Formula	Space group	Case	Method	Remark	Result	lab value
PtNiCu2	I-4m2	-	r2SCAN+rVV10	-	ρλ along the c-axis 13.12 10⁻¹⁶ Ω m²; relative total energy (P4/mmm phase taken as zero) 0.96 meV atom⁻¹	-
Cd3ZnTe4	I-42m	-	MS-PBEl	-	mean atomic volume 33.7 A^3/atom	-
Si2MoVN4	P3m1	-	GGA-PBEsol	-	density of states within about 0.2 eV of the Fermi energy 0.315 states/eV per atom	-
TiCrRu5Ir	Amm2	at 16 GPa	r2SCAN meta-GGA	without LO-TO splitting	highest phonon wavenumber at q = 0 (without LO–TO splitting) 272 cm⁻¹	-
monoclinic SrCaMgS<sub>3</sub>	No. 15	-	M08-HX	-	calculated band gap E<sub>g</sub> 5.61 eV	-
tetragonal Al<sub>2</sub>CS	No. 122	-	GGA-PBEsol	-	shear modulus (VRH average) 66.64 GPa; Hill-averaged Young's modulus 168.0 GPa; single-crystal elastic constant C11 174.5 GPa; single-crystal elastic constant C12 85.40 GPa; single-crystal elastic constant C13 90.61 GPa	-
tetragonal Ta<sub>5</sub>Ni<sub>2</sub>	No. 139	at the lattice parameters of Ta<sub>5</sub>Pd<sub>2</sub>	HISS	-	calculated band gap E<sub>g</sub> 0.00 eV	-
hexagonal ZnMoN<sub>2</sub>	No. 186	+1% isotropic strain within the (10-10) plane	r2SCAN meta-GGA	-	lowest Γ-point phonon frequency excluding acoustic modes (imaginary reported as negative) 61.07 cm⁻¹	-
tetragonal LaYNb<sub>2</sub>O<sub>8</sub>	No. 82	-	SevenNet-0+D3(BJ) (machine-learned potential)	without LO-TO splitting	highest phonon wavenumber at q = 0 (without LO–TO splitting) 773 cm⁻¹	-
orthorhombic Si<sub>2</sub>Te	No. 63	4 GPa	rVV10	-	mean atomic volume 24.4 A^3/atom	-
monoclinic Y<sub>2</sub>ScPt<sub>6</sub>Pd<sub>3</sub>	No. 12	ε<sub>biax</sub> = +1.5% in the (010) plane, all other strains zero	r2SCAN meta-GGA	-	lowest Γ-point phonon frequency excluding acoustic modes (imaginary reported as negative) 62.91 cm⁻¹	-
alpha-AgGaO<sub>2</sub>	-	-2% [0001] uniaxial strain	r2SCAN meta-GGA	-	lattice parameter a 3.006 Å; cell length c 18.26 Å; theoretical density 7.306 g/cc; average nearest-neighbor distance 2.011 Å; shortest Ag–neighbor distance in the first coordination shell 2.064 Å; longest Ag–neighbour distance in the first coordination sphere 2.064 Å	unstrained AgGaO2 (3-layer polytype, R-3m): a = 2.989, c = 18.523 Å (powder XRD)